Simulation summary

When AgScZrS4 in Imma is calculated with DFT (r2SCAN), the ε_s is 23.9.

When FeAlO3 in R-3 is calculated with r²SCAN+U and HSE06, the ε_s is 14.6.

When geikielite (TiMgO3) is calculated with DFT (r2SCAN), the ε_s is 18.0. As measured, it has a static permittivity of 18.2 (microwave dielectric measurement).

When BaS2O7 in P-1 is calculated with DFT (r2SCAN), the ε_s is 6.0.

When LaPb6O7Cl in C2/m is calculated with r²SCAN and r²SCAN+rVV10, the ε_s is 18.7.

When FeTiP2O8 in P21/m is calculated with r²SCAN+U and HSE06, the ε_s is 9.5.

We ran DFT (r2SCAN) on Sr4Hf3SnO12 in P-1 and found that its ε_s is 24.7.

When RhInO3 in Pnma is calculated with DFT (r2SCAN), the ε_s is 21.0.

We ran DFT (r2SCAN) on PbBaGeO4 in P212121 and found that its ε_s is 13.9.

We ran DFT (r2SCAN) on Zn4CdO5 in I-4m2 and found that its ε_s is 10.3.

We ran r²SCAN+U and HSE06 on MnLi2O2 in P-3m1 and found that its ε_s is 13.1.

We ran r²SCAN+U and HSE06 on CrAlGaF6 in C2 and found that its ε_s is 11.9.

When Zn3V4(PO4)6 in P-1 is calculated with r²SCAN+U and HSE06, the ε_s is 9.4.

We ran r²SCAN and HSE06 on NiPtC6N6 in Fm-3m and found that its ε_s is 2.7.

We ran PBEsol+U on BaCuO2 in Cmcm and found that its ε_s is 16.4.

We ran DFT (r2SCAN) on chalcopyrite GaAgS2 and found that its ε_s is 9.0. Experiment gives it a static permittivity of 8.41 (average over crystal directions).

We ran r²SCAN and HSE06 on CuLi6B4O10 in P-1 and found that its ε_s is 6.4.

When Zn3BO7P in Cm is calculated with DFT (r2SCAN), the ε_s is 9.7.

When K3NaTh2O6 in C2/c is calculated with DFT (r2SCAN), the ε_s is 12.7.

When MgTi4(PO4)6 in R-3 is calculated with DFT (r2SCAN), the ε_s is 12.3.

We ran DFT (r2SCAN) on BiB3F12 in P63/m and found that its ε_s is 9.0.

We ran r²SCAN+U and HSE06 on Ni5O6 in C2/m and found that its ε_s is 12.0.

When Fe2YBa3O9 in P3m1 is calculated with r²SCAN+U and HSE06, the ε_s is 26.6.

We ran r²SCAN and r²SCAN+rVV10 on Ba2GeS4 in P21/m and found that its ε_s is 12.7.